Calculated properties

Crystal & Space group & System & Method & Result & experimental value \\
\hline
CdP2 & Pna21 & -1.5% uniaxial strain along [010] & r²SCAN+D3(BJ) & average volume per atom 22.9 A^3/atom & unstrained CdP2 (Pna21): volume 23.07 Å³/atom (diffraction) \\
CrIrTe & #63 & - & DFT (PBEsol) & electronic density of states near the Fermi level (within about 0.2 eV) 0.403 states/eV per atom & - \\